Calculated properties

Task: estimate the HSE06 result for YPt2Ge2 [P4/nmm] (at 6 GPa).
Answer: theoretical band-gap energy 0.00 eV

In the lab, unstrained GeSe (Pnma) shows a band gap of 1.0 eV (single crystal, optical absorption).
Q: What does HSE06 give for germanium selenide [#194] ((10-10) plane strained biaxially by -1.2%)?
A: The theoretical band-gap energy is 0.00 eV.

In the lab, unstrained NbN (P63/mmc) shows a volume of 10.55 Å³/atom (diffraction).
Task: estimate the optB88-vdW result for δ′-niobium nitride [#194] (uniaxial [11-20] strain of +1.5%).
Answer: V/N 11.0 Å³/atom

Task: estimate the r2SCAN result for Hf2 O8 Ti1 V1 [#21] (+2% biaxial (100) strain at constant perpendicular cell length) (remark: doubtful).
Answer: N(E) within ~0.4 eV of E_F 0.112 states/eV per atom and E(ε) − E(0) 12.37 meV per atom

Q: What does LDA give for barium hexafluorostannate [#225] ((111) plane strained biaxially by +0.8%)?
A: The average electron effective mass is 0.72 m_e.

Q: What does mBEEF give for Rb2TlBr3 [Immm]?
A: The E_form is -1.73 eV/atom.

Q: What does CAM-B3LYP give for Mg2Zn3Se2O3 [P1] (on the lattice of Mg2Zn3S2O3)?
A: The theoretical min. direct gap is 5.246 eV.

Task: estimate the PBEsol result for Ge2 Rb2 Se5 [#14] (in the unit cell of K2Ge2Se5).
Answer: theoretical band-gap energy 1.82 eV

Q: What does MACE-MPA-0 (machine-learned potential) give for CuMg2GaTe4 [I-42m]?
A: The lowest zone-centre optic mode frequency (negative when imaginary) is 55.35 1/cm.

Q: What does r2SCAN give for Cu2 Se1 Y2 [#187]?
A: The V/N is 21.4 Å³/atom.

Task: estimate the HSE06+D3(BJ) result for C10H8Cl2AgI2N2 [P-1].
Answer: V/N 13.5 Å³/atom

Q: What does vdW-DF-C09 give for Cd4 Pb1 Te5 [#160] (remark: doubtful: it includes the strain energy of another functional's geometry)?
A: The E_form is -0.22 eV/atom.

Task: estimate the MS-PBEl result for Mo2 S8 Ta1 Zr1 [#25] (+2% biaxial (010) strain at constant perpendicular cell length).
Answer: N(E) within ~0.4 eV of E_F 0.502 states/eV per atom

Q: What does LDA give for Sr2LuInTe4 [P2/m] (at 3 GPa)?
A: The reflectance at 589 nm is 35.34 %, the RI at 589 nm is 3.728, the imaginary part of the refractive index at 589 nm is 0.842, the RI at 193 nm is 1.011 and the imaginary part of the refractive index at 193 nm is 2.061.

Q: What does rev-vdW-DF2 give for Hf1 Pt2 S8 Ta1 [#10]?
A: The mean distance between the tantalum site and the 6 closest atoms is 2.481 Å.

Task: estimate the PBEsol result for TaNb3Au8 [Immm].
Answer: E_form -0.18 eV/atom

Task: estimate the r2SCAN+rVV10 result for lead oxalate [#15] ((010) plane strained biaxially by +0.8%).
Answer: theoretical band-gap energy 3.17 eV

Task: estimate the GFN1-xTB (tight binding) result for Al1 As1 In1 P1 [#156] (+3% strain along the [1-100] axis, no transverse cell relaxation).
Answer: E(ε) − E(0) 5.901 meV per atom and uniaxial tensile stress (negative in compression) 2.620 GPa

Task: estimate the PBEsol result for Cu1 F6 Ge1 [#148] (remark: doubtful: the average over energy may be far from the value at the Fermi level itself, and can even change the other way).
Answer: N(E) within ~0.4 eV of E_F 0.332 states/eV per atom

Task: estimate the rVV10 result for C10H8N2O2Se [#2].
Answer: incompressibility 15 GPa

Q: What does HSE06 give for As1 Ga1 In4 Sb4 [#44] ((001) plane strained biaxially by -1.6%)?
A: The theoretical band-gap energy is 0.22 eV.

Q: What does HSEsol give for dicobalt arsenide [#139] (remark: doubtful)?
A: The N(E) within ~0.4 eV of E_F is 0.310 states/eV per atom.

Q: What does evGW0@PBEsol give for Br3 I1 Mg1 Rb2 [#71]?
A: The theoretical min. direct gap is 6.088 eV.

Task: estimate the PET-MAD-S 1.6 (machine-learned potential) result for Cd1 Hg4 Se2 Te3 [#12].
Answer: V/N 26.6 Å³/atom

Task: estimate the r2SCAN result for Fe1 Mn3 Ti4 [#123].
Answer: lattice parameter a 2.955 Å, unit-cell edge length c 11.85 Å, mass per unit volume 6.614 g/cm3 and mean NN distance 2.560 Å

Q: What does r2SCAN+SOC give for In7 Sn5 [#25]?
A: The V/N is 26.9 Å³/atom.

Task: estimate the WC result for matlockite-type BaFBr [P4/nmm].
Answer: lowest zone-centre optic mode frequency (negative when imaginary) 73.65 1/cm

Q: What does MACE-MPA-0 (machine-learned potential) give for Ga1 Ge1 Li1 Se4 [#82]?
A: The VRH shear modulus G is 14.18 GPa, the VRH Young's modulus is 35.72 GPa, the elastic stiffness coefficient c11 is 38.45 GPa, the elastic stiffness coefficient c12 is 10.27 GPa, the elastic stiffness coefficient c13 is 23.28 GPa and the elastic stiffness coefficient c33 is 36.59 GPa.

Task: estimate the WC result for vanadium monotelluride [#63] (uniaxial [100] strain of +2.4%).
Answer: magnetic moment per atom 0.00 μ_B/atom

Task: estimate the PBEsol result for Al1 Co1 Nb1 Ru1 [#216].
Answer: θ_D from elastic constants 439.1 K

Task: estimate the HSE06 result for Au4 Ge4 La3 Y1 [#12].
Answer: V/N 23.3 Å³/atom

Q: What does PBEsol give for Mn1 O6 Sr1 W1 [#149] (remark: without LO-TO splitting)?
A: The highest phonon wavenumber at q = 0 (without LO–TO splitting) is 785 1/cm.